Simulation summary

BaMn2Sn2 (No. 139) by PBEsol+SOC → DOS within ~0.2 eV of E_F 0.408 states/eV per atom, max. atomic spin moment m_s 3.504 μB, maximum absolute local orbital moment 0.029 μB
TiNi (No. 51), using the TiPd cell parameters by TM → DOS within ~0.2 eV of E_F 1.234 states/eV per atom, mean magnitude of the group velocity on the Fermi surface 2.522 10⁵ m/s
HgMg4S5 (I-4m2) by AM05 → E_form -1.08 eV/atom
KLuO2 (No. 194) by PBEsol → atomic volume 15.0 Å^3/atom
Al6P3As2Sb (Pmm2) by r²SCAN (remark: without LO-TO splitting) → ω_max(Γ) 452 cm⁻¹
WIr (No. 141) by r²SCAN → atomic volume 15.0 Å^3/atom; vs lab value: WIr (Pmma): volume 14.78 Å³/atom (diffraction)
La2PbSnO6 (No. 148) by PBEsol → m_h* (harmonic average over directions) 1.726 mₑ, polycrystalline shear modulus in the Voigt-Reuss-Hill approximation 41.17 GPa, aggregate Young's modulus Y (VRH) 107.7 GPa, elastic stiffness coefficient c11 199.9 GPa, elastic stiffness coefficient c12 104.9 GPa
MgSiAs2 (No. 33) by DD-r2SCANH → calculated electronic band gap 2.34 eV; vs lab value: MgSiAs2 (I-42d): band gap 1.83 eV
LuOI (No. 129), using the LaOI cell parameters by HSE06+D3(BJ) → calculated electronic band gap 4.04 eV
SnSi2 (No. 141), -0.8% (110) biaxial strain by PET-MAD-S 1.6 (machine-learned potential) → atomic volume 24.4 Å^3/atom
TaMoN2 (Pmma) by optB86b-vdW → atomic volume 10.4 Å^3/atom
Mg2Zn3O5 (No. 119), -1% (001) biaxial strain by rigid-ion Morse (force field) → atomic volume 11.8 Å^3/atom
Ba4SbICl4 (Cm), +1% uniaxial strain along [010] by PBEsol → calculated electronic band gap 1.59 eV
AgGaSe2 (P-4m2) by PET-OMAD-S (machine-learned potential) → lattice thermal conductivity (κ_xx + κ_yy + κ_zz)/3 at room temperature 1.867 W/(m·K), 300 K lattice thermal conductivity (LTC) transverse to the c axis 2.022 W/(m·K), κ_ph ∥ c at room temperature 1.557 W/(m·K), direction-averaged lattice contribution to the thermal conductivity at room temperature with every element isotopically pure 1.876 W/(m·K); vs lab value: AgGaSe2 (I-42d): thermal conductivity 1.1 W/(m K) (single crystal, in the basal plane), thermal conductivity 1 W/(m K) (single crystal, along c); AgGaSe2 (I-42d): thermal conductivity 1.1 W/(m K) (295 K, earlier value)
YScN2 (No. 12) by HSE06 → calculated electronic band gap 1.02 eV
Rb2AgRhF6 (No. 225), using the Cs2AgRhF6 cell parameters by r²SCAN → average nearest-neighbor distance ⟨d_NN⟩ 2.273 angstrom, avg. NN distance at the Rb site (12 neighbors) 3.134 angstrom
BaSrPF (No. 129) by PET-MAD-S 1.6 (machine-learned potential) → elastic stiffness coefficient c44 3.48 GPa, Poisson's ratio (Hill) 0.393
Cd4S3Te (No. 65) by PBEsol → K_0 74 GPa
ZrNbN2 (No. 123), [110]–[001] shear strain: +2.25% by HSE06 → calculated electronic band gap 0.00 eV
Sn3GeO8 (No. 71) by PBEsol → lowest q = 0 optical phonon frequency ν_opt (minus sign if imaginary) 95.63 cm⁻¹, lattice thermal conductivity (κ_xx + κ_yy + κ_zz)/3 at room temperature 22.50 W/(m·K), direction-averaged lattice contribution to the thermal conductivity at room temperature with every element isotopically pure 23.36 W/(m·K)
W6Ge2P (No. 189) by optB86b-vdW → DOS within ~0.2 eV of E_F 0.794 states/eV per atom
K3YLu2Te6 (No. 12) by PBEsol (remark: doubtful) → effective mass of electrons 0.44 mₑ
ScAl5N6 (No. 115), -0.8% (110) biaxial strain by PBEsol → energy difference ΔE with respect to the unstrained lattice 1.109 meV per atom, average in-plane stress (σ_xx + σ_yy)/2 (tensile > 0) -1.948 GPa
Cs2LiAuF6 (No. 139), [110]–[001] shear strain: +4.5% by PBEsol → static dielectric constant κ 12.1
Au3In4 (No. 166) by MACE-MPA-0 (machine-learned potential) → elastic stiffness coefficient c44 8.16 GPa, Poisson's ratio (Hill) 0.426, longitudinal sound velocity v_l (polycrystalline) 2.218 km s⁻¹, transverse elastic wave velocity in the polycrystal 0.795 km s⁻¹, Debye temperature from elastic wave velocities 93.63 K
Rb2NaTcO4 (I-4) by HSE06 → calculated smallest direct gap 2.238 eV
NbPt (No. 129), using the WPt cell parameters by r²SCAN → ρ_0λ within the basal plane 7.765 10⁻¹⁶ Ω m², ρλ figure of merit for c-axis transport 12.51 10⁻¹⁶ Ω m²
Pb5S2Se3 (No. 139) by PBEsol (remark: doubtful: the gap is so narrow that the bands may be inverted) → m_h* (harmonic average over directions) 0.102 mₑ
MgPtPd2 (No. 123) by PBEsol+DMFT → long-time d-shell moment in the paramagnet (maximum over sites) 0.043 μB, maximum instantaneous local moment of a d shell 0.614 μB, quasiparticle mass enhancement 1.035
BaPtZn (No. 194), uniaxially strained by +2% along [11-20] by r2SCAN+D3(BJ) → DOS within ~0.2 eV of E_F 0.417 states/eV per atom, energy difference ΔE with respect to the unstrained lattice 1.485 meV per atom, stress along the uniaxial loading direction (positive for tension) 1.000 GPa
Mg4HgS2Se3 (No. 160), [11-20]–[0001] shear strain: +1.2% by M06-SX → calculated smallest direct gap 1.897 eV
LiSc2TaO6 (No. 146) by WC → elastic stiffness coefficient c13 57.51 GPa, elastic stiffness coefficient c33 178.0 GPa, elastic stiffness coefficient c44 57.37 GPa, Poisson's ratio (Hill) 0.276, longitudinal sound velocity v_l (polycrystalline) 6.133 km s⁻¹, transverse elastic wave velocity in the polycrystal 3.411 km s⁻¹